Crystal; Space group; experimental value; Functional; Cell volume per atom [Å3/atom]
F; No. 64; -; r2SCAN+rVV10; 13.0
intermetallic MnCo; No. 65; -; r²SCAN; 11.8
intermetallic MgTiAuZn; No. 216; -; r²SCAN; 16.5
C₂₄H₂₂N₄O₈S₂; No. 2; -; r2SCAN+rVV10; 9.5
calcium palladium oxide (CaPdO₃); No. 11; -; r²SCAN; 11.3
SrAu2Si2; P4/nmm; SrAu2Si2 (I4/mmm): volume 19.36 Å³/atom (diffraction); r²SCAN; 19.9
sodium neptunium nitride (Na₂NpN₃); No. 12; -; r²SCAN; 14.0
calcium cobalt aluminum oxide (Ca₂CoAlO₅); No. 1; -; r2SCAN+U; 11.8